## Mn3Co2O5 (No. 166)
GGA-PBE results
volume per atom: 10.1 Å³/atom

## Mg6AuAg (No. 123), P4/mmm-type order, 33% pairs of dissimilar atoms
GGA-PBEsol results
average DOS within approximately ±0.4 eV of the Fermi level: 0.338 states/eV per atom

## CsAlO2 (No. 227), +2% equibiaxial strain in (001)
PET-OMat-S (machine-learned potential) results
volume per atom: 17.5 Å³/atom
measured: unstrained CsAlO2 (Fd-3m): volume = 16.60 Å³/atom (diffraction)

## HfSnPtSe6 (No. 156)
LDA results
calculated VBM–CBM gap: 0.00 eV

## GaAlN2 (No. 8), -2% equibiaxial strain in (001)
GGA-PBE results
lattice parameter a: 11.42 Å
lattice parameter b: 3.110 Å
c-axis length: 7.614 Å
crystallographic density Dx: 4.751 g/cm³
average nearest-neighbor distance: 1.906 Å
minimum distance from Ga to its nearest neighbors: 1.928 Å

## WSSe, sheet
HSE06@PBE results
remark: doubtful
valence band maximum below the vacuum level: 5.24 eV

## w-BN (No. 186), uniaxial strain ∥ [0001]: +3%, transverse dimensions constant
GGA-PBEsol results
remark: without LO-TO splitting
highest Γ-point phonon frequency: 1093 cm⁻¹
measured: unstrained BN (hexagonal, AA' stacking, P63/mmc): highest zone-centre phonon = 1366 cm⁻¹ (Raman spectroscopy)

## Fe5B2Si (No. 140), same cell size and shape as Mo5B2Si
GGA-PBEsol results
average DOS within approximately ±0.4 eV of the Fermi level: 0.864 states/eV per atom
spin polarization near EF: -45.90 %
highest spin moment of any atom: 2.544 μB

## Sn3Si5 (No. 15), same cell size and shape as Ge3Si5
GGA-PBE results
remark: doubtful: the gap is so narrow that the bands may be inverted
average electron effective mass: 0.23 m_0

## Mo3Ti (No. 223)
GGA-PBEsol results
enthalpy of formation: 0.00 eV per atom

## Sr2ZrRuO6 (No. 87), +2.4% equibiaxial strain in (001)
r²SCAN results
lattice parameter a: 5.803 Å
c-axis length: 8.008 Å
crystallographic density Dx: 5.709 g/cm³
average nearest-neighbor distance: 2.141 Å
minimum distance from O to its nearest neighbors: 1.956 Å
maximum distance from O to its first-shell neighbors: 2.108 Å

## TiVO4 (No. 47), -1% equibiaxial strain in (001)
CHGNet 0.3.0 (machine-learned potential) results
E_strained − E_unstrained: 2.674 meV per atom
average in-plane normal stress (+ tensile, − compressive): -4.216 GPa